First-principles data

Compound, Symmetry, Case, Method, Remark, Result, experimental value
CeGa2, "P6/mmm, hexagonal", -, HSE06 hybrid DFT, -, net magnetization 0.3 μ_B/atom, saturation moment per atom = 0.4667 μB
ZrPtPdIn, F-43m, "Sn substituting for In, 1 in 8", r²SCAN-L, -, N(E) within ~0.4 eV of EF 0.563 states/eV per atom, -
YSc4N5(100) surface, "I4/m, tetragonal", 7.2 Å film, r2SCAN meta-GGA, -, specific surface energy 1.7 J/m^2, -
Ca2IrSn8, P4/mmm, "Y substituting for Ca, 1 in 8", r2SCAN meta-GGA, -, lattice constant a 4.689 Å; cell parameter along the c axis 12.54 Å; ⟨d⟩ from the doped site to its 13 NNs 3.362 Å; change in average atomic volume -0.271 %, -
SrEu2Ag6Si6, Fmmm, -, DFT (PBEsol), -, mean atomic volume 19 Å³ per atom, -
Y4Au3Zn, "P4/mmm, tetragonal", "tin on the zinc site, 1 in 4", optB86b-vdW, -, N(E) within ~0.4 eV of EF 0.741 states/eV per atom, -
Sc2Ni2Pd2ZnCd, P-4m2, -, r2SCAN meta-GGA, -, calculated band gap 0.0 eV, -
Ti2VO4(100) surface, "Fdd2, orthorhombic", 4.7 Å film, DFT (PBEsol), -, specific surface energy 1.1 J/m^2, -
Ti5V3N2, "I4/mmm, tetragonal", -, HISS, doubtful: the cell and its end members may not have kept one structure, formation energy referenced to the Pm-3m phases of Ti4N and V4N -72.46 meV atom⁻¹, -
Cd5Hg3Te8, Cm, "Al substituting for Hg (site 1 of 3), 1 in 6", r2SCAN meta-GGA, -, lattice constant a 30.24 Å; b-axis lattice constant 4.686 Å; cell parameter along the c axis 8.000 Å; ⟨d⟩ from the doped site to its 4 NNs 2.670 Å; change in average atomic volume -0.142 %, -
MgHfTi2O7, C2, "Se substituting for O (site 1 of 4), 1 in 21", HSE06 hybrid DFT, -, calculated widest DOS gap near the Fermi level EF 3.899 eV; calculated energy gap between occupied and unoccupied states 3.899 eV, -
Cd2HgSSe2(11-20) surface, "P3m1, trigonal", 8.5 Å film, TASK, -, EA 3.8 eV, -
CrRh2Sn, I4/mmm, "In substituting for Sn, 1 in 8", DFT (PBEsol), -, lattice constant a 4.037 Å; cell parameter along the c axis 7.218 Å; ⟨d⟩ from the doped site to its 12 NNs 2.760 Å; change in average atomic volume -0.046 %, -
Ag2SiSe3, P21/c, -, N12, -, calculated band gap 0.8 eV, -
SrPdSb, P-6m2, "(11-20) surface, 4.5 Å film", HSE06 hybrid DFT, -, N(E) within ~0.2 eV of EF 0.763 states/eV per atom, -
Pd4Cd4Bi, "C2/m, monoclinic", -, HISS, -, N(E) within ~0.4 eV of EF 0.277 states/eV per atom, -
Sn3Ge2SiN8, "Cm, monoclinic", "neutral germanium antisite on the tin site (4-fold site), 28-atom cell, from the pure elements", DFT (PBEsol), -, E_f -0.2 eV, -
MgCrO3, R-3, -, HSE06 hybrid DFT, -, maximum local spin moment 1.977 μB, -
TiPtSe4, -, "Ta substituting for Ti in a sheet, 1 in 6", r2SCAN meta-GGA, -, lattice constant a 3.622 Å; b-axis lattice constant 6.038 Å; thickness d from the bottommost to the topmost atom 3.397 Å; ⟨d⟩ from the doped site to its 6 NNs 2.588 Å; relative variation of the area per atom 0.203 %, -
ordered Si0.75Ge0.25C, "Amm2, orthorhombic", -, HSE12, -, direction-averaged hole mass mh (harmonic mean) 0.739 m0, -
Ag5BiTe6, C2/m, "neutral Te interstitial, 36-atom cell, from the pure elements", rMS-RPBEl, doubtful: it includes the strain energy of another functional's geometry, E_f 0.4 eV, -
Mo2SSe2Te, "Cm, monoclinic", "isolated sheet, 3 layers", r²SCAN+D3(BJ), -, calculated minimum direct energy gap 0.993 eV, -
Ca2Pt2In, "C2/c, monoclinic", "nickel on the platinum site, 25% Ni", r²SCAN+SOC, -, N(E) within ~0.4 eV of EF 0.408 states/eV per atom, -
Hf3Ta2S2Se8, "Cm, monoclinic", -, rVV10, -, mean atomic volume 24 Å³ per atom, -
HgTl2F2, "I4/mmm, tetragonal", "neutral thallium self-interstitial, 25-atom cell", vdW-DF-cx, -, calculated widest DOS gap near the Fermi level EF 0.969 eV; calculated energy gap between occupied and unoccupied states 0.000 eV, -
Co4B6O13, "I-43m, cubic", "neutral boron monovacancy, 46-atom cell", r2SCAN meta-GGA, not the ground state, total spin magnetic moment of the cell 27 μB; maximum local spin moment 2.742 μB, -
ordered Ge0.5Si0.5C(100) surface, "Ama2, orthorhombic", 13.2 Å film, DFT-LDA, "doubtful: the cells may differ in a second way, such as a distortion that only some of them made, so their differences needn't come from the stated change", calculated band gap 0.0 eV, -
MnCuPt8Pd6, Cmmm, -, vdW-DF2, -, net magnetization 0.3 μ_B/atom, -
Hf4TiS10, P-3m1, "Sb substituting for Ti, 1 in 4", TM, "doubtful: the moment doesn't fit the electron count, so bands are partly filled on this k-mesh", calculated energy gap between occupied and unoccupied states 0.000 eV, -
La3Y2Au3, -, "(001) thin film, about 11 Å thick (on the ordered crystal's own axes), with Sc for the outermost Y", DFT (PBEsol), -, average nearest-neighbor distance ⟨dNN⟩ 2.897 Å; thickness d from the bottommost to the topmost atom 9.352 Å; nearest-neighbour distance from a substitution site to the rest of the slab 2.642 Å, -
Ti2PtSiGe, "Pmc2_1, orthorhombic", -, PBEsol+DMFT, -, highest long-lived on-site d-electron moment in the paramagnetic (PM) phase 0.188 μB; maximum equal-time d-shell moment 1.659 μB; quasiparticle mass enhancement factor m*/mb 1.213, -
Ba2AuIn4Ge3, "C222, orthorhombic", "bismuth on the germanium site (4-fold site), 1 in 9", PET-OMAD-S (machine-learned potential), -, substitutional energy 0.1 eV, -